Computed values

According to HSE06, Hf2PdAu3 (space group P4mm) has a computed E_g of 0.00 eV.

At the DD-r2SCANH level, CsIrTe2 (space group R-3m) (+1.5% uniaxial strain along [0001]) shows a computed E_g of 1.60 eV.

At the LDA level, Ba2Cu3AgO4 (space group C2/m) shows a computed E_g of 1.51 eV.

According to r2SCAN0, CuCdGaS3 (space group Cm) (on the lattice of CuCdAlS3) has a computed E_g of 2.37 eV.

Measurements on Cd0.5Zn0.5S0.5Se0.5 (wurtzite, P63mc) find a band gap of 2.43 eV (film, 300 K, optical transmission). At the PBEsol level, CdZnSSe (space group Cm) shows a computed E_g of 0.92 eV.

At the optPBE-vdW level, SnAlSe (space group P4/nmm) shows a computed E_g of 0.00 eV.

According to HSE06, W4SiGe7 (space group Imm2) has a computed E_g of 0.00 eV.

At the PBEsol+SOC level, Hf3FeCo2Pt6 (space group C2/m) shows a computed E_g of 0.00 eV.

In experiments on unstrained BaAg2SiSe4 (tetragonal, I-42m), the band gap is 1.83 eV. According to SCAN, BaAg2SiSe4 (space group I-42m) (+1.5% biaxial strain in the (001) plane) has a computed E_g of 0.48 eV.

At the SCAN0 level, In2Al2SbAs3 (space group P-4m2) shows a computed E_g of 1.90 eV.

At the M06 level, InGa3SbAs3 (space group Amm2) (at 2 GPa) shows a computed E_g of 1.28 eV.

At the HISS+SOC level, In3AlAs2Sb2 (space group P3m1) (at 4 GPa) shows a computed E_g of 0.38 eV.